LiLuSn2 (P4/nmm) by HSE06 hybrid DFT → V/N 23 Å³/atom
Cu2HfP2 (P-3m1) by r2SCAN meta-GGA → V/N 15 Å³/atom
Sr2WAgO6 (C2/m), +3.6% uniaxial strain along [001] by PET-MAD-S 1.6 (machine-learned potential) → V/N 14 Å³/atom
Mo3ReS6Te2 (Imm2) by r²SCAN+D3(BJ) → V/N 20 Å³/atom
Ag2AlBaS4 (I-42m) by r2SCAN meta-GGA → V/N 23 Å³/atom
Bi2GeSe2Te2 (R-3m) by PET-MAD-S 1.6 (machine-learned potential) → V/N 29 Å³/atom
Fe2Ni5Zn (I4/mmm) by r2SCAN meta-GGA → V/N 11 Å³/atom
BTa (Pnma) by PET-MAD-S 1.6 (machine-learned potential) → V/N 11 Å³/atom; vs experiment: BTa (Cmcm): volume 11.21 Å³/atom (diffraction)
Cl4LiLu (I41/a) by DFT (PBEsol) → V/N 21 Å³/atom
CaO6SZr (P312) by DFT (PBEsol) → V/N 12 Å³/atom
Ca2Cl6Pb (P-31m), +1.5% equibiaxial strain in (0001) by r²SCAN+D3(BJ) → V/N 29 Å³/atom
Al4As4InSb (R3m), -1% equibiaxial strain in (0001) by DFT (PBEsol) → V/N 25 Å³/atom
Ta2WMoCo8 (P3m1) by HSE06 hybrid DFT (remark: doubtful) → V/N 13 Å³/atom
As2O6Ra (P-31m), +1.6% [1-100] uniaxial strain by SOGGA → V/N 14 Å³/atom
Pb4Ti7 (R-3m) by r2SCAN meta-GGA → V/N 20 Å³/atom
BMn2 (I4/mcm), pressure: 6 GPa by DFT (PBEsol) → V/N 8 Å³/atom; vs experiment: BMn2 (I4/mcm) at ambient pressure: volume 9.29 Å³/atom (diffraction)
ZrRhGa (P-6m2) by r²SCAN+SOC → V/N 17 Å³/atom
Ruddlesden-Popper Ba2SnO4 (I4/mmm), +1% uniaxial strain along [110] by rigid-ion Morse (force field) → V/N 16 Å³/atom; vs experiment: unstrained Ba2SnO4 (I4/mmm): volume 16.17 Å³/atom (diffraction)
MoWSb3 (Cm) by r2SCAN meta-GGA → V/N 21 Å³/atom
TiMoCo4Ag2 (P-4m2) by DFT (PBEsol) → V/N 13 Å³/atom
HgK2P2Rb2 (R-3m) by r2SCAN meta-GGA → V/N 38 Å³/atom
C8H5ClN4 (P-1) by r²SCAN+D3(BJ)-ATM → V/N 11 Å³/atom; vs experiment: volume 11.48 Å³/atom (187 K, diffraction)
As4GaIn3 (Amm2) by r2SCAN meta-GGA → V/N 28 Å³/atom
Al3O7P (R3m) by DFT (PBEsol) → V/N 10 Å³/atom
Ag2Al3Zn3 (R32) by HSEsol → V/N 16 Å³/atom
InAl5As3Sb3 (P3m1) by SOGGA11-X → V/N 27 Å³/atom
Ag4GeS8TiZn2 (C2) by DFT (PBEsol) → V/N 21 Å³/atom
PdSe (P63mc) by vdW-DF2 → V/N 26 Å³/atom; vs experiment: PdSe (P42/mbc): volume 19.50 Å³/atom (153 K, diffraction)
ε-O, pressure: 6 GPa by r²SCAN+D3(BJ) → V/N 9 Å³/atom
C6H8N2O2 (P21/c), pressure: 4 GPa by r²SCAN+rVV10 → V/N 7 Å³/atom; vs experiment: C6H8N2O2 (P21/c) at ambient pressure: volume 9.13 Å³/atom (100 K, diffraction)
beta-Mn2O7V2 (C2/m) by r²SCAN+rVV10 → V/N 12 Å³/atom; vs experiment: volume 12.85 Å³/atom (diffraction)
A15 SnV3 (Pm-3n), -1.5% equibiaxial strain in (111) by HSE06 hybrid DFT → V/N 15 Å³/atom; vs experiment: unstrained SnV3 (Pm-3n): volume 15.35 Å³/atom (diffraction)